full-Heusler NbNi2Sn by LDA => volume 13.9 Å³ per atom [experiment: volume = 14.74 Å³/atom (diffraction)]
InBi (space group P4/nmm), (100) plane strained biaxially by -2.4% by PBEsol => volume 28.7 Å³ per atom [experiment: unstrained InBi (P4/nmm): volume = 29.88 Å³/atom (diffraction)]
UPtSn (space group P-62m), +0.5% strain applied along the [1-100] axis by PBEsol => volume 21.3 Å³ per atom [experiment: unstrained UPtSn (F-43m): volume = 24.14 Å³/atom (diffraction)]
MgPd3Cu2 (space group P-3m1) by PBEsol => volume 13.6 Å³ per atom
TiPt7 (space group I4/mmm), (001) plane strained biaxially by -0.5% by PET-OMat-S (machine-learned potential) => volume 15.4 Å³ per atom
naquite (FeSi) by PET-OMat-S (machine-learned potential) => volume 11.0 Å³ per atom
Sr2RhCdN (space group P4/mmm) by r2SCAN => volume 22.9 Å³ per atom
Na3InCl6 (space group R3), under 1 GPa by PBEsol => volume 23.8 Å³ per atom
In2GaTe2S (space group P4mm), at 3 GPa by rev-vdW-DF2 => volume 26.6 Å³ per atom
BaScAuTe3 (space group Cmcm), (001) plane strained biaxially by -2.4% by PBEsol => volume 28.1 Å³ per atom
W2Ru2Cu3Ni (space group Cm) by r2SCAN => volume 13.0 Å³ per atom
NaCl-type KBr by PET-MAD-S 1.6+D3(BJ) (machine-learned potential) => volume 35.0 Å³ per atom [experiment: volume = 35.94 Å³/atom (diffraction)]
LiCuAlGaSe4 (space group Aem2) by PBEsol => volume 22.1 Å³ per atom
BiTe2Cl4 (space group P-1) by rev-vdW-DF2 => volume 32.1 Å³ per atom
S (space group C222_1) by HSE06+D3(BJ) => volume 24.0 Å³ per atom [experiment: S (Fddd): volume = 25.76 Å³/atom (298 K, diffraction)]
LaSr3Pd (space group I4mm) by OFR2 => volume 42.9 Å³ per atom
Fe7GaN2 (space group P4/mmm) by SCAN (remark: doubtful) => volume 10.9 Å³ per atom
Cd2Sn2STe3 (space group Pmmm) by PBEsol => volume 26.9 Å³ per atom
Rh5Cu3 (space group Cmmm) by r2SCAN => volume 13.1 Å³ per atom
MoWPt4Si6 (space group Pm), (001) plane strained biaxially by -1% by r2SCAN => volume 14.6 Å³ per atom
Ta3Nb (space group Cmcm) by PET-OMat-S (machine-learned potential) => volume 18.3 Å³ per atom
Pb2MgZnS4 (space group Pmm2) by PBEsol => volume 21.3 Å³ per atom
HfSTe (space group F-43m) by HSE06 => volume 28.3 Å³ per atom
Rb2TiWN4 (space group I-4), (001) plane strained biaxially by +2% by HSE06 => volume 19.1 Å³ per atom